DFT results

Al5RuU (P4/mmm, No. 123) was studied in GAM (remark: not the ground state; doubtful), where its E_form equals -0.19 eV per atom.

Within DFT (r2SCAN), Ir2TiGa (Fm-3m) (on the lattice of Ir2ZnGa) is found to have a density of states N(E) averaged over approximately E_F ± 0.2 eV of 1.216 states/eV per atom and a mean Fermi speed of 1.972 10⁵ m/s.

Within BEEF-vdW, Nb4W2Mo3 (P-3m1) is found to have an E_form of -0.09 eV per atom.

Within DFT (PBEsol), Sn3Hg3Se2Te4 (Cm) is found to have a mean atomic volume of 27.3 A^3/atom.

Within PBEsol+DMFT, CoIn5Y (P4/mmm, No. 123) is found to have a largest local d moment surviving at long times in the paramagnet of 0.133 μB, a maximum equal-time d-shell moment of 1.384 μB and a mass enhancement m*/m of 1.172.

Within DFT (r2SCAN), CoPt (P4/nmm, No. 129) is found to have an elastic constant C12 of 110.1 GPa, an elastic constant C13 of 211.5 GPa, an elastic constant C33 of 311.1 GPa, an elastic constant C44 of 114.3 GPa, a largest single-site spin moment (m_max) of 2.120 μB and a local orbital moment on the most magnetic species of 0.066 μB. Experimentally, CoPt (P4/mmm) has an ordered moment of 1.7 μB (for Co, on a powder).

C5H13Cl3N2Zn (P21) (at 2 GPa) was studied in HSE06+D3, where its lattice parameter along the a axis equals 6.558 Å, its b lattice parameter equals 7.818 Å, its length of lattice vector c equals 9.454 Å, its mass density equals 1.931 g cm⁻³, its avg. NN distance r_NN equals 1.248 Å and its distance from nitrogen to the closest atom in its first coordination shell equals 1.022 Å. Experiment gives C5H13Cl3N2Zn (P21) a = 7.038, b = 8.117, c = 9.754 Å (293 K, X-ray diffraction, on the paper's own axes).

Within hybrid DFT (HSE06), F4Ir (Fdd2, No. 43) (-1% biaxial strain in the (100) plane) is found to have a magnetization M of 0.20 Bohr magnetons per atom.

PmPo (Fm-3m) was studied in DFT (r2SCAN), where its mean atomic volume equals 33.8 A^3/atom. Experiment gives it a volume of 32.16 Å³/atom (diffraction).

Within DFT (PBEsol), Na2BrI (Imma) is found to have a bulk modulus of 19 GPa.

Within PET-OMat-S (machine-learned potential), NbIr2Al3 (P4/mmm) (on the lattice of NbNi2Al3) is found to have an elastic constant C44 of 162.9 GPa, a ν_VRH of 0.290, a polycrystalline longitudinal sound velocity of 6.294 km s⁻¹, a S-wave velocity of the polycrystalline material of 3.421 km s⁻¹ and a Debye temperature from elastic constants of 476.2 K.

Ag9Al5In (R3, No. 146) was studied in PET-OMAD-S (machine-learned potential), where its E_form equals 0.01 eV per atom.

Within DFT (r2SCAN), Zr6MoWN12 (Cm) (+1.5% uniaxial strain along [010]) is found to have an average electron effective mass of 0.97 m_0.

Within rSCAN, β-Ge2Mo (I4/mmm, No. 139) is found to have a density of states N(E) averaged over approximately E_F ± 0.2 eV of 0.163 states/eV per atom and a mean Fermi speed of 4.154 10⁵ m/s.

B3Ta3W (R3m, No. 160) was studied in AM05, where its density of states N(E) averaged over approximately E_F ± 0.2 eV equals 0.428 states/eV per atom.

GaMgTi2 (I-4m2, No. 119) was studied in DFT-LDA, where its mean atomic volume equals 16.2 A^3/atom.

Ir5MoNbRu (Pmm2, No. 25) was studied in DFT (r2SCAN), where its E_form equals -0.46 eV per atom.

C4F2O2Tl (P-1, No. 2) (-1.5% uniaxial strain along [010]) was studied in hybrid DFT (HSE06) (remark: doubtful: it relaxed to a cell whose proportions differ from the given one's by over 8%), where its mean atomic volume equals 14.9 A^3/atom. Experimentally, unstrained C4F2O2Tl (P-1) has a volume of 13.59 Å³/atom (293 K, diffraction).

Au4EuSn4Sr (P4mm, No. 99) was studied in SevenNet-l3i5 (machine-learned potential), where its E_form equals -0.56 eV per atom.

Within r2SCAN+D3(BJ), HfS2SnTe2 (P-3m1, No. 164) (+2% biaxial strain in the (0001) plane) (remark: doubtful) is found to have an E_strained − E_unstrained of 7.537 meV per atom.

As3Cd2PSi2 (P1, No. 1) (P1 order with 58% unlike pairs) was studied in hybrid DFT (HSE06) (remark: doubtful: it includes the strain energy of another functional's geometry), where its energy difference ΔE with respect to the C2 ordered configuration equals 115.3 meV per atom.

Within hybrid DFT (HSE06), GeNY3 (Pm-3m, No. 221) (remark: doubtful: it includes the strain energy of another functional's geometry) is found to have an E_form of -1.10 eV per atom.

Within DFT (PBEsol), CuAlS2 (P42/m) (on the lattice of CuAlSe2) is found to have a Debye temperature from elastic constants of 171.9 K.

Within mBEEF, CoNiSi (P4/nmm, No. 129) (on the lattice of RuCoSi) is found to have a magnetization M of 0.26 Bohr magnetons per atom.

Ba2PdSe (R-3m, No. 166) was studied in optB86b-vdW, where its theoretical band gap equals 0.86 eV.

C2SbSnZr4 (P-6m2, No. 187) (at 9 GPa) was studied in hybrid DFT (HSE06), where its density of states N(E) averaged over approximately E_F ± 0.2 eV equals 0.308 states/eV per atom.

Within PET-OMat-S (machine-learned potential), Ba2MnO6Te (Fm-3m, No. 225) is found to have a Voigt–Reuss–Hill shear modulus of 59.71 GPa, an E_VRH of 152.3 GPa, an elastic constant C11 of 171.2 GPa, an elastic constant C12 of 84.22 GPa, an elastic constant C44 of 73.85 GPa and a ν_VRH of 0.276.

AgPd2Sn6 (C2/m, No. 12) was studied in SevenNet-l3i5 (machine-learned potential), where its lowest ω_opt(Γ) (< 0 if imaginary) equals 30.37 cm⁻¹.

Cd2Mn2SeTe3 (P3m1, No. 156) (on the lattice of Cd2Zn2SeTe3) was studied in DFT (r2SCAN), where its largest single-site spin moment (m_max) equals 4.451 μB.

Within N12, TaW2Sn (Ama2) is found to have a density of states N(E) averaged over approximately E_F ± 0.2 eV of 0.456 states/eV per atom.

Within DFT (r2SCAN), CoRhScSi2 (C2, No. 5) (+1% uniaxial strain along [100], other dimensions held) is found to have an avg. NN distance r_NN of 2.400 Å, a distance from silicon to the closest atom in its first coordination shell of 2.225 Å and a longest Si bond length in the first coordination shell of 2.383 Å.

Within DFT (r2SCAN), AgIn6Sn (P4/mmm, No. 123) is found to have a mean atomic volume of 24.9 A^3/atom.